compound & space group & system & measured & theory & remark & result \\
\hline
delafossite YCuO₂ & R-3m & +2% strain along [11-20], no Poisson relaxation & - & r2SCAN meta-GGA & - & εs 10.8 \\
Zn₃Al & Pm-3m & - & - & DFT (PBEsol) & - & electronic density of states near the Fermi level (within about 0.4 eV) 0.310 states/eV per atom; maximum zone-centre vibrational frequency of the computational cell 243.8 1/cm \\
BaPdN & P4₂/mmc & - & - & PBEsol+DMFT & - & largest screened d-shell local moment in the paramagnetic phase 0.060 μ_B; max. d-shell μ_inst 0.781 μ_B; quasi-particle mass in units of the bare band mass 1.043 \\
TiMoNbIr & F-43m & - & - & DFT (PBEsol) & - & ΘD (elastic) 402.2 K \\
Cu₃AsTe₄ & I-42m & uniaxial [100] strain of -1% & - & r2SCAN meta-GGA & without LO-TO splitting & maximum zone-center phonon frequency (no LO-TO splitting) 193 1/cm \\
BaMg₂O₃ & Immm & - & - & r2SCAN meta-GGA & - & distance from Ba to its farthest first-shell neighbor 2.911 Å \\
MgFeO₂ & I4₁/amd & - & - & r2SCAN meta-GGA & - & volume 9.5 Å^3/atom \\
TaAgZn₂ & P4mm & - & - & DFT-LDA & - & volume 14.9 Å^3/atom \\
LaBiAl₂O₆ & R3 & (0001)-plane biaxial strain: +3%, cell clamped out of plane & - & CAM-B3LYP+SOC & - & calculated energy gap 6.86 eV \\
Ti₃MoIr₂ & Cmmm & biaxially strained by +1% in the (001) plane & - & HISS & - & electronic density of states near the Fermi level (within about 0.2 eV) 0.116 states/eV per atom; elastic strain energy 5.152 meV/atom; average in-plane stress (tensile positive) 5.545 GPa \\
Pb₃GeSe₄ & R-3m & at the lattice parameters of Pb₃SnSe₄ & - & LC-ωPBE & - & calculated energy gap 5.07 eV \\
Nb₂Ni & I4/mcm & biaxially strained by +1.6% in the (100) plane & - & HSE06 hybrid DFT & - & calculated energy gap 0.00 eV \\
aluminum orthoniobate (AlNbO₄) & P2₁2₁2 & - & - & DFT (PBEsol) & - & bulk modulus B0 211 GPa \\
Ti₃CN₂ & P-3m1 & - & - & PET-OMAD-S (machine-learned potential) & - & frequency of the lowest Γ-point optical mode (negative values denote imaginary frequencies) 189.0 1/cm \\
Sb2S5 & Fdd2 & - & - & TM & doubtful: it relaxed to a cell whose proportions differ from the given one's by over 8% & formation energy -0.15 eV atom⁻¹ \\
Ga₂AlN₂P & Imm2 & - & - & r²SCAN+D4 & - & formation energy -0.69 eV atom⁻¹ \\
Ag₂HgSiOTe₃ & Cm & - & - & MACE-MPA-0 (machine-learned potential) & - & modulus of rigidity (Hill average) 10.00 GPa; Young's modulus (Voigt–Reuss–Hill average) 26.95 GPa; VRH Poisson's ratio 0.347; longitudinal sound speed in the polycrystalline material 2.691 km/s; transverse acoustic velocity vT in polycrystalline form 1.304 km/s; ΘD (elastic) 140.8 K \\
TiPd₂ & I4/mmm & uniaxial [001] strain of -2% & - & r2SCAN meta-GGA & without LO-TO splitting & maximum zone-center phonon frequency (no LO-TO splitting) 217 1/cm \\
TiW₂RuN₄ & P-3m1 & - & - & HSE06 hybrid DFT & - & calculated energy gap 0.00 eV \\
Zr2WSi6 & C222 & - & - & SCAN+rVV10 & - & electronic density of states near the Fermi level (within about 0.2 eV) 0.226 states/eV per atom \\
HfTiAu₂ & P4mm & biaxially strained by -1.5% in the (001) plane & - & r2SCAN meta-GGA & - & lattice parameter a 3.363 Å; lattice constant c 6.312 Å; density 14.43 g cm⁻³; mean nearest-neighbor separation 2.774 Å; shortest Au nearest-neighbour distance 2.728 Å; distance from Au to its farthest first-shell neighbor 3.363 Å \\
YCoSi & P4/nmm & - & - & OFR2 & - & total magnetic moment per atom 0.07 μ_B/atom \\
Y₂C₃N₆ & C2/m & biaxially strained by -1.5% in the (001) plane & - & HISS & - & calculated energy gap 4.08 eV \\
silver aluminium diselenide (AgAlSe₂) & P3m1 & uniaxial [1-100] strain of +1% & unstrained AgAlSe2 (I-42d): volume 23.83 Å³/atom (diffraction) & MACE-MPA-0 (machine-learned potential) & - & volume 22.1 Å^3/atom \\